First-principles data

PtSSe, 2D sheet, in-plane ε_xx = ε_yy = -2% by MS2 => E_strained − E_unstrained 10.76 meV per atom, average in-plane stress σ_2D (+ tensile, − compressive) -2.244 N/m
tetragonal Fe-Co-Pt compound Fe2Co3Pt3 [P-4m2] by MACE-MPA-0 (machine-learned potential) => V/N 13.3 Å^3/atom
titanium dioxide(B), uniaxial strain ε = -3% along [010] by PET-OMat-S (machine-learned potential) => V/N 12.1 Å^3/atom [observed: unstrained TiO2 (P42/mnm): volume 10.41 Å³/atom (diffraction)]
monoclinic Ta3Nb3C2N4 [Cm] by PBEsol => shortest C–neighbor distance in the first coordination shell 2.170 angstrom, distance from C to its farthest first-shell neighbor 2.219 angstrom
rhombohedral cesium lithium osmium oxide (Cs2LiOs2O6) [R-3] by SevenNet-l3i5 (machine-learned potential) (remark: doubtful: it relaxed to a cell whose proportions differ from the given one's by over 8%) => V/N 26.8 Å^3/atom
hexagonal Na-Li-Hg compound NaLiHg [P-6m2] by RPBE => V/N 23.5 Å^3/atom
hexagonal Ta-V-Cu compound Ta2V3Cu [P63/mmc] by PBE => magnetic moment per atom 0.00 Bohr magnetons per atom
orthorhombic Al3PAs2 [Imm2] by r²SCAN => wavenumber of the lowest-lying optical phonon at the Brillouin zone centre (negative if imaginary) 104.1 cm⁻¹
trigonal Au-Ag-Sn-Bi compound Au7Ag3Sn2Bi3 [P3m1], 3 GPa by optB88-vdW => V/N 22.9 Å^3/atom
monoclinic Zn2GeSiN4 [Pc], uniaxial strain ε = +2.4% along [001] by PET-MAD-S 1.6 (machine-learned potential) => E_strained − E_unstrained 5.516 meV per atom, axial stress under uniaxial loading (tensile positive) 6.928 GPa
cubic Al-Fe compound Al3Fe [Pm-3m] by PBEsol (remark: doubtful) => calculated band-gap energy 0.00 eV
monoclinic Fe-Co compound Fe5Co3 [C2/m] by PBEsol => V/N 11.0 Å^3/atom
rhombohedral chromium tribromide, (0001) biaxial strain, ε = -0.5% by vdW-DF-C09 => hole conductivity effective mass (directional harmonic mean) 2.656 m0, largest on-site spin moment 3.061 Bohr magnetons [observed: unstrained CrBr3 (rhombohedral BiI3 type, R-3): ordered moment 2.83 μB (for Cr, polarized neutron diffraction)]
rhombohedral scandium aluminum nitride (ScAl5N6) [R3], +3% biaxial (11-20) strain at constant perpendicular cell length by LDA => mean NN distance 1.926 angstrom, shortest N–neighbor distance in the first coordination shell 1.889 angstrom, distance from N to its farthest first-shell neighbor 2.092 angstrom
cubic rubidium iodide [Pm-3m], cell parameters taken from KI by LDA => average high-frequency dielectric constant 3.770, orientationally averaged refractive index in the long-wavelength limit 1.942, double refraction (n_e − n_o) 0.000 [observed: unstrained RbI (Fm-3m): refractive index 1.62 (at 1550 nm); unstrained RbI (rock-salt, Fm-3m): electronic permittivity 2.63 (square of optical refractive index)]
β-Si3N4 [P63/m], at 9 GPa by optB88-vdW => conduction-band effective mass 0.50 m0 [observed: Si3N4 (amorphous): electron mass 0.5 m_e (film, approximate value)]